With PET-MAD-S 1.6+D3(BJ) (machine-learned potential), we obtain for orthorhombic Cd10Se8TeS (C222) a K_0 of 50 GPa. When MoS2 (P63/mmc) is measured, the electron affinity is 4 eV. Calculations on an atomically thin sheet of rhombohedral moly disulfide (4 layers thick) with r²SCAN (remark: doubtful) yield a CBM depth below vacuum of 4.3 eV. With vdW-DF-C09, we obtain for a neutral Al-on-Ni antisite in NiCuAl (P3m1) (27-atom cell, from the pure elements) (remark: doubtful: it includes the strain energy of another functional's geometry) an energy of formation of -0.5 eV. Calculations on a Bi dopant on a Te site (6-fold site) in rhombohedral Sb2STe2 (R3m) (1 out of 14) with PBE+D3(BJ) yield a lattice constant a of 4.146 Å, a c-axis length of 28.84 Å, a mean distance between the dopant and its 6 nearest neighbours of 3.129 Å and a change in average atomic volume of -0.437 %. Experiment gives the (110) surface of ZnSe (F-43m) a surface energy of 0.6 J/m² ((110) face, fracture energy, fracture experiments). With LDA, we obtain for the (110) surface of zinc-blende ZnSe (F-43m) (6.0 Å film) (remark: doubtful: it includes the strain energy of another functional's geometry) a specific surface energy of 0.6 J/m^2. Calculations on the (110) β′-ZnCu surface (12.5-Å-thick slab) with LDA yield a work function of 4.7 eV. When bulk AgInS2 (Pna21) is measured, the band gap is 2.01 eV (10 K, photoluminescence). Calculations on a (010)-oriented surface of orthorhombic AgInS2 (silver indium disulfide) (Pna21) (16.3-Å-thick slab) with r²SCAN yield a calculated smallest valence-to-conduction band gap at the same k-point of 1.326 eV. Calculations on a Bi dopant on a Pb site in orthorhombic PbGeO4 (Cmmm) (1 out of 4) with PBE yield a calculated HOMO-LUMO energy gap ΔE_HL of 0.000 eV. Calculations on CdGe3S4 (R3m) with r²SCAN (remark: doubtful) yield a D(E) averaged from about 0.4 eV below to about 0.4 eV above E_F of 0.038 states/eV per atom. Calculations on the (110) surface of L10 NiPd (P4/mmm) (5.7 Å film) with PBEsol yield a magnetic moment per atom of 0.6 Bohr magnetons per atom. With PBEsol, we obtain for the (010) monoclinic In6P5As surface (Cm) (12.5-Å-thick slab) a mean NN distance of 2.532 Å, a slab thickness between the outermost nuclei of 10.96 Å and a closest atom–atom distance of 2.509 Å. Calculations on a (100)-oriented surface of tetragonal KAlF4 (potassium aluminium tetrafluoride) (I-4m2) (14.6-Å-thick slab) with HSE06@PBE yield a calculated E_gap of 8.4 eV. Calculations on trigonal Al2InN2As (P3m1) with r²SCAN+D3(BJ) yield a formation energy from the elements of -0.5 eV/atom. Calculations on the (001) surface of NiCu (C2/m) (8.4 Å film) with MACE-MPA-0 (machine-learned potential) yield a specific surface energy of 1.8 J/m^2. With PBEsol, we obtain for a neutral O monovacancy (next to 1 W) in α-tungstia (P4/ncc) (32-atom cell, W-rich growth conditions) an energy of formation of 0.2 eV. Calculations on a (010)-oriented surface of orthorhombic Pb2ZrTiO6 (lead zirconate titanate 50/50) (Amm2) (16.1-Å-thick slab) with PBE yield a specific surface energy of 0.6 J/m^2. With PBEsol, we obtain for the (010) orthorhombic NbTi2Hf2N5 surface (Imm2) (6.6-Å-thick slab) a specific surface energy of 1.6 J/m^2. Calculations on Ti substituting for Zr (11-fold site) in omega-Zr (P6/mmm) (5.56% Ti) with LDA yield a lattice constant a of 4.902 Å, a c-axis length of 3.069 Å, a mean distance between the dopant and its 11 nearest neighbours of 3.046 Å and a change in average atomic volume of -1.280 %. With WC, we obtain for a slab cut parallel to the (100) plane of Pd3Pt2 (≈8-Å-thick layer, film plane {211} in the underlying cubic frame, outermost Pd exchanged for Ru) a work function of 5.0 eV. With PBEsol+U, we obtain for the (0001) surface of corundum V2O3 (R-3c) (4.7 Å film) a D(E) averaged from about 0.2 eV below to about 0.2 eV above E_F of 0.514 states/eV per atom. With PBEsol, we obtain for a sheet of Hf2SnS6 (C2/m) (1 layer) a CBM depth below vacuum of 5.5 eV. With PET-OMat-S (machine-learned potential), we obtain for monoclinic TaTi4SiGe6 (P2) an ω_max(Γ) of the simulation cell of 339.6 cm⁻¹. Calculations on a Hf dopant on a Zr site (11-fold site) in hexagonal Bi2CuZr6 (P-62m) (with 16.7% hafnium) with PBE yield a lattice constant a of 7.842 Å, a c-axis length of 3.793 Å, a mean distance between the dopant and its 11 nearest neighbours of 3.217 Å and a change in average atomic volume of -0.304 %. With PBE, we obtain for the (010) monoclinic GeSiN2O surface (Cc) (8.5-Å-thick slab) a CBM depth below vacuum of 4.3 eV.